Calculated properties

| compound | symmetry | case | method | remark | result | measured |
|---|---|---|---|---|---|---|
| 2H-SiC | P63mc | biaxial ε_∥ = +2%, (0001) plane | PBE | - | E_strain 14.32 meV atom⁻¹; avg. in-plane stress (+ = tension) 10.75 GPa | - |
| Se1 Zn1 | P3m1 | - | PBE0@PBE | - | calculated E_g (direct) 3.033 eV | Se1 Zn1 (F-43m): band gap 2.58 eV (298 K) |
| S4 Sb1 V1 | P-6m2 | (0001)-layered antiferromagnetic order | vdW-DF-cx | - | average DOS within approximately ±0.4 eV of the Fermi level 0.536 states/eV per atom; largest single-site spin moment (m_max) 0.741 μB | - |
| InBN2 | P3m1 | at 4 GPa | MACE-MPA-0 (machine-learned potential) | - | cell volume per atom 10.4 Å³ per atom | - |
| C2 Cd1 Ge1 Zr4 | P-6m2 | - | r²SCAN+rVV10 | doubtful: it includes the strain energy of another functional's geometry | formation energy per atom -0.81 eV per atom | - |
| Nb1 O10 Ta3 | Pm | - | PBE | doubtful | CBM effective mass 0.46 m_e | - |
| LiGaO2 | P41212 | - | optB88-vdW | - | cell volume per atom 11.7 Å³ per atom | LiGaO2 (Pna21): volume 10.75 Å³/atom (diffraction) |
| Ga3 In1 O6 | R3 | under biaxial strain of +2% in the (0001) plane, other dimensions fixed | PBEsol | - | CBM effective mass 0.18 m_e | - |
| Ag | Fm-3m | +3% uniaxial strain along [110] | MACE-MPA-0 (machine-learned potential) | - | E_strain 2.880 meV atom⁻¹; uniaxial normal stress (compression negative) 1.508 GPa | - |
| Hg1 In1 Pt1 | P3m1 | biaxial ε_∥ = -1.2%, (0001) plane | CHGNet 0.3.0 (machine-learned potential) | - | E_strain 0.779 meV atom⁻¹; avg. in-plane stress (+ = tension) -0.442 GPa | - |
| Ge2OF2 | C2/m | -1% biaxial strain in the (001) plane | HSE06@PBE | - | calculated E_g (direct) 4.280 eV | - |
| In3 Mn2 Pb2 | Pnma | - | PBE | - | net spin moment 0.00 μ_B/atom | - |